First-principles data

## hexagonal Ag (space group P6/mmm)
GFN1-xTB (tight binding) results
remark: without LO-TO splitting
maximum zone-center phonon frequency (no LO-TO splitting): 171 1/cm

## monoclinic Ti3SiO8 (space group P2/m)
PET-MAD-S 1.6+D3(BJ) (machine-learned potential) results
average volume per atom: 9.7 Å^3/atom

## orthorhombic intermetallic MnFeNi6 (space group Cmmm)
MEAM (force field) results
remark: without LO-TO splitting
maximum zone-center phonon frequency (no LO-TO splitting): 307 1/cm

## cubic intermetallic AlCu (space group Pm-3m)
DFT (PBE) results
formation enthalpy: -0.15 eV atom⁻¹
lab value: AlCu (η2, C2/m): formation enthalpy -39.9 kJ/mol, or -0.207 eV/atom

## β-Ni3Sb (space group Fm-3m)
DFT (PBE) results
mass per unit volume: 9.472 g/cc
mean NN distance: 2.569 angstrom
unit cell dimension a: 5.933 angstrom
shortest Ni nearest-neighbor distance: 2.569 angstrom
lab value: a = 5.96 Å (Fe3Al type (D0_3))

## orthorhombic ordered Cd0.2Hg0.4Zn0.4S (space group Imm2)
DFT (PBE) results
remark: without LO-TO splitting
maximum zone-center phonon frequency (no LO-TO splitting): 301 1/cm

## tetragonal ordered CsPbCl1.5I1.5 (space group P-4m2)
DFT (PBEsol) results
effective mass of electrons: 0.35 mₑ

## hexagonal molybdenum vanadium rhenium sulfide (Mo2VReS8) (space group P-6m2), +1% biaxial strain in the (0001) plane
PBE+D3(BJ) results
average volume per atom: 17.3 Å^3/atom

## cubic Ni (space group Fm-3m), started as Fmmm
RPBE results
N(E) within ~0.2 eV of EF: 1.651 states/eV per atom
avg. Fermi velocity vF: 2.874 10⁵ m/s
spin polarization P close to the Fermi level: -79.24 %
maximum atom-resolved spin moment: 0.714 Bohr magnetons
energy relative to fcc: 0.00 meV atom⁻¹
lab value: ordered moment 0.6 μB (for Ni, reduced to saturation at 0 K)

## cubic nickel titanium antimonide (NiTiSb) (space group F-43m)
DFT (PBEsol) results
formation enthalpy: -0.54 eV atom⁻¹

## Cd5Zn3S8 (space group Cm)
LAK results
remark: doubtful: it includes the strain energy of another functional's geometry
formation enthalpy: -0.99 eV atom⁻¹

## alpha-CTa2
PET-MAD-S 1.6 (machine-learned potential) results
bulk modulus B: 247 GPa

## trigonal strontium cerium oxide (SrCeO3) (space group P3m1)
MACE-MPA-0 (machine-learned potential) results
remark: without LO-TO splitting
maximum zone-center phonon frequency (no LO-TO splitting): 492 1/cm

## tetragonal lanthanum nickel silicide (LaNi2Si2) (space group I4/mmm)
DFT (PBEsol) results
N(E) within ~0.2 eV of EF: 0.762 states/eV per atom
directionally averaged bare plasma frequency: 4.622 eV
bare in-plane plasma frequency ωp,ab: 4.250 eV
c-axis Drude plasma frequency: 5.289 eV
ρ0λ averaged over transport directions: 11.06 10⁻¹⁶ Ω m²
basal-plane resistivity scaling figure of merit (ρ0λ): 12.06 10⁻¹⁶ Ω m²

## trigonal ordered Mg0.25Zn0.75S0.75Te0.25 (space group P3m1), +3% uniaxial strain along [11-20]
MACE-MPA-0 (machine-learned potential) results
strain energy Es: 3.620 meV atom⁻¹
uniaxial normal stress (compression negative): 1.666 GPa

## hexagonal scandium zinc tin oxide (Sc2ZnSnO6) (space group P-6m2), at 4 GPa
rigid-ion Morse (force field) results
average volume per atom: 12.0 Å^3/atom

## hexagonal platinum cobalt silicide (PtCoSi) (space group P63/mmc)
optB88-vdW results
formation enthalpy: -0.34 eV atom⁻¹

## tetragonal ZnBa3P2O (space group P4/mmm)
PBEsol+U results
average volume per atom: 30.0 Å^3/atom

## hexagonal intermetallic Ti3Pb (space group P63/mmc)
PET-MAD-S 1.6 (machine-learned potential) results
average volume per atom: 18.7 Å^3/atom

## hexagonal cadmium sulfide (CdS) (space group P63mc)
DFT (PBEsol) results
effective mass of electrons: 0.11 mₑ
lab value: CdS (phase not stated): electron mass 0.2 m_e (isotropic)

## orthorhombic ordered Ga1.5Al0.5NAs (space group Cmm2), -0.5% biaxial strain in the (001) plane
DFT (PBEsol) results
theoretical bandgap energy: 0.00 eV

## HfTiSi2 (space group Pmn21), -2.25% biaxial strain in the (001) plane
rSCAN results
theoretical bandgap energy: 0.00 eV

## HfTa3C4 (space group C2/m), +2% biaxial strain in the (100) plane, other dimensions held
DFT (r2SCAN) results
N(E) within ~0.2 eV of EF: 0.295 states/eV per atom
strain energy Es: 20.64 meV atom⁻¹
mean biaxial stress (tension positive): 13.97 GPa

## cubic silver bromide (AgBr) (space group Fm-3m), on the lattice of AgCl
DFT (PBEsol) results
theoretical bandgap energy: 0.53 eV
lab value: unstrained AgBr (rock-salt, Fm-3m): band gap 2.7 eV